Computed values

formula & space group & measured & functional & remark & result \\
\hline
Ra4TeSeF4 & Cmmm & - & GGA-PBEsol & doubtful & direction-averaged hole mass m$_{h}$ (harmonic mean) 0.684 m₀ \\
3R-silver gallate & - & AgGaO2 (Pna21): volume = 13.59 Å³/atom (293 K, diffraction) & LDA & - & average volume per atom 11.7 Å^3/atom \\